DFT-r2SCAN gives GaP (gallium phosphide) ((001) biaxial strain, ε = +0.5%) a directionally averaged hole effective mass (harmonic mean) of 0.225 m₀, a ΔE vs. the undeformed cell of 0.480 meV/atom and an average in-plane stress (tensile positive) of 0.759 GPa. As measured, unstrained GaP (F-43m) has a hole mass of 0.6 m_e (weighted average). DFT-PBE predicts that hcp Cd (+1.6% strain along [0001], no Poisson relaxation) has a basal-plane ρλ of 12.12 10⁻¹⁶ Ω m² and a ρλ along the c-axis of 12.61 10⁻¹⁶ Ω m². PET-OMAD-S (machine-learned potential) gives Cu an aggregate compressional wave velocity V_P of 4.869 km/s, a transverse sound velocity v_t of the polycrystalline aggregate of 2.354 km/s and a Debye temperature (elastic) of 350.8 K. Experiment gives it a longitudinal speed of sound of 4700 m/s (mean value), a transverse speed of sound of 2.325 km/s (polycrystal, 295 K) and a Debye temperature of 320 K (fcc, 298 K, calorimetric). DFT-PBEsol gives fluorite-type CoSi2 (space group Fm-3m) (under uniaxial strain of -0.75% in the [001] direction) (remark: without LO-TO splitting) a highest optical phonon frequency at Γ of 349 1/cm.